Compound & Space group & System & Method & Remark & Result & lab value \\
\hline
ThCr2B6 & Immm & F(B) defect (site 2 of 2), 16.7% F & r²SCAN+rVV10 & doubtful: differences from other cells or methods may come from unequal k-meshes, smearings or other settings & maximum local spin moment 1.107 Bohr magnetons & - \\
B20 NiSi & P213 & - & PBEsol & - & mean density of states in a window of roughly ±0.4 eV centred on EF 0.360 states/eV per atom & - \\
V3B2 & P4/mbm & Ta(V) defect (6-fold site), 1 in 18 & r2SCAN & - & a-axis length 5.734 Å; c lattice constant 3.034 Å; mean distance between the dopant and its 6 nearest neighbours 2.330 Å; change in average atomic volume 1.788 % & - \\
CoNi3 & P63/mmc & (0001) slab, 6.0 Å film & LDA & - & mean density of states in a window of roughly ±0.2 eV centred on EF 1.568 states/eV per atom; electron spin polarization in an energy window around EF -71.76 %; maximum local spin moment 1.801 Bohr magnetons & - \\
MoCoGe & P31m & - & PBE & - & mean density of states in a window of roughly ±0.4 eV centred on EF 1.005 states/eV per atom; electron spin polarization in an energy window around EF -16.03 %; maximum local spin moment 0.843 Bohr magnetons & - \\
InGaS2 & R3m & 2D form, 1 layer & HSE06@PBE & doubtful & ionization potential (IP) 7.03 eV & - \\
BaNi2As2 & C2/m & (001) slab, 11.7 Å film & PBE & - & work function 4.20 eV & - \\
TaWS4 & P-6m2 & neutral V(S) defect (next to 3 W), 24-atom cell, from the pure elements & PBE+D3(BJ) & - & defect formation enthalpy ΔHf 3.80 eV & - \\
PtNiSi2 & Pmc21 & (010) slab, 11.5 Å film & r2SCAN & - & work function 4.69 eV & - \\
wurtzite ZnS & P63mc & P(S) defect, 1 in 18 & HSE06 & - & theoretical largest eigenvalue gap in the neighborhood of the Fermi level 2.587 eV; theoretical E_LUMO − E_HOMO 0.349 eV; total spin moment per cell 1 Bohr magnetons; maximum local spin moment 0.218 Bohr magnetons & undoped ZnS (2H, P63mc): band gap 3.91 eV (2 K, gap at Gamma) \\
Sc2InGaO6 & R3 & Cd(Ga) defect, 1 in 4 & LDA & - & total spin moment per cell 1 Bohr magnetons; maximum local spin moment 0.138 Bohr magnetons & - \\
Li15Si4 & I-43d & - & PBEsol & - & a-axis length 10.52 Å & a = 10.687 Å (298 K, diffraction) \\
NaLiTa2O6 & R3 & Nb substituting for Ta (site 1 of 2), 1 in 8 & PBE & - & a-axis length 5.396 Å; c lattice constant 13.90 Å; mean distance between the dopant and its 6 nearest neighbours 2.009 Å; change in average atomic volume 0.001 % & - \\
Ge-I & - & (001) slab, 8.5 Å film, hydrogen-capped & revPBE+D3(BJ) & - & ionization potential (IP) 4.68 eV & - \\
GeSi5 & P2/m & - & PBEsol & - & V/N 20.6 Å3/atom & - \\
Ti2GeSi3 & C222 & neutral Ge(Ti) defect (site 1 of 3), 24-atom cell, from the pure elements & MACE-MPA-0 (machine-learned potential) & - & defect formation enthalpy ΔHf 3.36 eV & - \\